DFT results

tetragonal Cu3AuNi2 [P4/mmm] | hybrid DFT (HSE06) (remark: without LO-TO splitting) | top optical phonon: 251 cm-1
Mo2Si3C5 [R3m] | PET-OMat-S (machine-learned potential) (remark: without LO-TO splitting) | top optical phonon: 821 cm-1
rhombohedral Ga2CO [R-3m] | DFT (PBEsol) (remark: without LO-TO splitting) | top optical phonon: 605 cm-1
3R-niobium disulfide [R3m], +1% biaxial strain in the (0001) plane, other dimensions held | HSE06+D3(BJ) (remark: without LO-TO splitting) | top optical phonon: 409 cm-1; vs lab value: unstrained NbS2 (3-layer polytype, R3m): highest zone-centre phonon 450 cm⁻¹ (Raman spectroscopy)
monoclinic AgBS2 [C2/c] | DFT-LDA (remark: without LO-TO splitting) | top optical phonon: 812 cm-1
hexagonal Co2Ru3W [P-6m2] | HISS (remark: doubtful; without LO-TO splitting) | top optical phonon: 263 cm-1
NbO [Pm-3m] | DFT-LDA (remark: without LO-TO splitting) | top optical phonon: 531 cm-1
tetragonal GaZrSc [I4mm], on the lattice of ScZrAl | hybrid DFT (HSE06) (remark: without LO-TO splitting) | top optical phonon: 231 cm-1